Q: What does rSCAN give for cubic Bi1 Mg1 Na1 (space group #216)?
A: The theoretical minimum direct band gap is 0.502 eV.

Task: estimate the HISS+SOC result for trigonal Ba1 N2 Zn2 (space group #164).
Answer: theoretical minimum direct band gap 2.446 eV

Task: estimate the HISS result for rhombohedral ordered In$_{0.75}$Al$_{0.25}$P$_{0.75}$Sb$_{0.25}$ (space group #160) (+3.38% shear strain between [0001] and [11-20]).
Answer: theoretical minimum direct band gap 0.562 eV, energy relative to the unstrained structure 3.105 meV per atom and shearing stress 1.130 GPa

Q: What does DFT (PBEsol) give for BaGeAs2O8 (space group C2/m)?
A: The theoretical minimum direct band gap is 2.936 eV.

Task: estimate the SOGGA result for tetragonal ordered Mg$_{0.75}$Cd$_{0.25}$O (space group #129).
Answer: theoretical minimum direct band gap 2.522 eV

Q: What does TM give for tetragonal Ag2 Hg1 I4 (space group #111)?
A: The theoretical minimum direct band gap is 1.193 eV.
Measurements on Ag2 Hg1 I4 (I-4) find a band gap of 2.45 eV (nanostructure, diffuse reflectance).

Q: What does GW (G0W0 from r2SCAN) give for orthorhombic F2 H1 Na3 (space group #71) (+1.6% uniaxial strain along [001], other dimensions held)?
A: The theoretical minimum direct band gap is 9.191 eV.

Task: estimate the DD-r2SCANH+SOC result for Cd2Zn3Se5 (space group R3m) (on the lattice of Mg2Zn3Se5).
Answer: theoretical minimum direct band gap 2.125 eV

Q: What does hybrid DFT (HSE06) give for rhombohedral Ag3 S1 Se3 V1 (space group #160)?
A: The theoretical minimum direct band gap is 1.780 eV.

Q: What does hybrid DFT (HSE06) give for monoclinic Ac1 In1 Li2 S1 Se3 (space group #8)?
A: The theoretical minimum direct band gap is 3.340 eV and the hole eff. mass (directional harmonic avg.) is 0.661 m_0.

Q: What does HSEsol+SOC give for monoclinic Ca1 Mg1 O6 Sr1 Te1 (space group #8)?
A: The theoretical minimum direct band gap is 5.178 eV.

Q: What does DD-RSH-CAM give for rhombohedral Cd1 Se6 Zn5 (space group #160) (on the lattice of CdZn5S6)?
A: The theoretical minimum direct band gap is 2.918 eV.
Experiment gives unstrained Cd1 Se6 Zn5 (alloy, F-43m) a band gap of 2.43 eV (295 K, free-exciton photoluminescence).

Task: estimate the hybrid DFT (HSE06) result for trigonal Ba2 O3 Sr1 (space group #164).
Answer: theoretical minimum direct band gap 3.771 eV

Task: estimate the hybrid DFT (HSE06) result for wurtzite InAs (space group #186) (+2% uniaxial strain along [11-20], other dimensions held).
Answer: theoretical minimum direct band gap 0.300 eV, energy relative to the unstrained structure 3.535 meV per atom and uniaxial stress (+ tensile, − compressive) 2.108 GPa
As measured, InAs (wurtzite, P63mc) has a band gap of 0.48 eV (nanostructure, 10 K, polarized photocurrent spectroscopy).

Task: estimate the PBE0 result for hexagonal Ba1 C1 Cs1 F1 O3 (space group #187).
Answer: theoretical minimum direct band gap 6.665 eV

Task: estimate the hybrid DFT (HSE06) result for tetragonal ordered Cs$_{0.5}$Na$_{0.5}$MgAs$_{0.75}$P$_{0.25}$ (space group #107).
Answer: theoretical minimum direct band gap 1.542 eV

Task: estimate the HSEsol result for SnGeSeTe (space group Pmc21).
Answer: theoretical minimum direct band gap 0.958 eV

Q: What does B3LYP give for Mg2BN2Cl (space group C2/c)?
A: The theoretical minimum direct band gap is 5.592 eV, the Hill-averaged shear modulus G$_H$ is 30.66 GPa, the VRH-averaged elastic modulus E is 80.58 GPa, the Hill-averaged Poisson ratio is 0.314, the polycrystalline longitudinal sound velocity is 7.119 km s⁻¹ and the S-wave velocity of the polycrystalline material is 3.707 km s⁻¹.

Q: What does hybrid DFT (HSE06) give for rhombohedral C1 Ga1 La1 O1 (space group #166)?
A: The theoretical minimum direct band gap is 1.710 eV.

Q: What does hybrid DFT (HSE06) give for trigonal ordered Cs$_{0.5}$K$_{0.5}$AgTe (space group #164)?
A: The theoretical minimum direct band gap is 1.339 eV.

Task: estimate the hybrid DFT (HSE06) result for trigonal ordered AlP$_{0.5}$Sb$_{0.5}$ (space group #156) (at 2 GPa).
Answer: theoretical minimum direct band gap 1.003 eV

Q: What does rev-vdW-DF2 give for tetragonal H4 K1 N1 S4 W1 (space group #82)?
A: The theoretical minimum direct band gap is 1.917 eV.

Task: estimate the hybrid DFT (HSE06) result for Sr2Bi2O7 (space group Imma) (-1% biaxial strain in the (010) plane).
Answer: theoretical minimum direct band gap 2.046 eV, energy relative to the unstrained structure 1.978 meV per atom and direction-averaged in-plane stress σ$_{ip}$ (positive for tension) -2.121 GPa

Task: estimate the hybrid DFT (HSE06) result for In3GaS3Se3 (space group R3) (-1% biaxial strain in the (0001) plane).
Answer: theoretical minimum direct band gap 0.425 eV, energy relative to the unstrained structure 2.257 meV per atom and direction-averaged in-plane stress σ$_{ip}$ (positive for tension) -1.597 GPa

Task: estimate the DFT (r2SCAN) result for monoclinic Al3 B1 N1 P3 (space group #8) (at 4 GPa).
Answer: theoretical minimum direct band gap 0.592 eV

Q: What does hybrid DFT (HSE06) give for Mg2CdO3 (space group P-3m1) (at 4 GPa)?
A: The theoretical minimum direct band gap is 3.938 eV.

Q: What does HISS give for trigonal S3 Se5 Sn3 Ti1 (space group #156) (-0.8% uniaxial strain along [1-100]) (remark: doubtful: the cells may differ in a second way, such as a distortion that only some of them made, so their differences needn't come from the stated change)?
A: The theoretical minimum direct band gap is 1.430 eV.

Task: estimate the TASK result for AuCuAl2O4 (space group P-6m2) (on the lattice of AuCuGa2O4).
Answer: theoretical minimum direct band gap 2.616 eV

Q: What does DFT (r2SCAN) give for trigonal Al2 As1 B2 P3 (space group #156)?
A: The theoretical minimum direct band gap is 1.361 eV.

Task: estimate the PBEsol+D3(BJ)-ATM result for CdSnF6 (space group Fm-3m).
Answer: theoretical minimum direct band gap 3.719 eV

Task: estimate the DFT (PBEsol) result for tetragonal Cu2 S2 Sr1 (space group #139).
Answer: theoretical minimum direct band gap 1.000 eV

Q: What does HSE06+D3 give for Al2Te2ClBr (space group Cm)?
A: The theoretical minimum direct band gap is 3.180 eV.